Computed values

cesium lanthanum tantalum oxide (CsLaTa2O6) (Fm-3m) was studied in AM05, where its calculated band gap equals 0.00 eV.

mercury cadmium sulfide (Hg2Cd5S7) (I-4m2) (using the Hg2Zn5S7 cell parameters) was studied in DD-r2SCANH+SOC, where its calculated band gap equals 2.04 eV.

Mg4ZnS5 (R3m) (-0.75% uniaxial strain along [11-20]) was studied in LAK, where its calculated band gap equals 3.69 eV.

Experiment gives BaIn2O4 (monoclinic, P21/c) a band gap of 2.8 eV (powder, diffuse reflectance). Within DSH, barium indium oxide (BaIn2O4) (I4/mmm) is found to have a calculated band gap of 3.27 eV.

Within DD-r2SCANH, Al4GaN5 (I-4) is found to have a calculated band gap of 5.43 eV.

Within LAK, HfRe2S3Se2Te (Cm) (biaxially strained by -2.4% in the (001) plane) is found to have a calculated band gap of 0.62 eV.

Within HSE, intermetallic RhAg2Cu2Al5 (Cm) is found to have a calculated band gap of 0.00 eV.

Within LAK, intermetallic Ir3Ga (Fm-3m) is found to have a calculated band gap of 0.00 eV.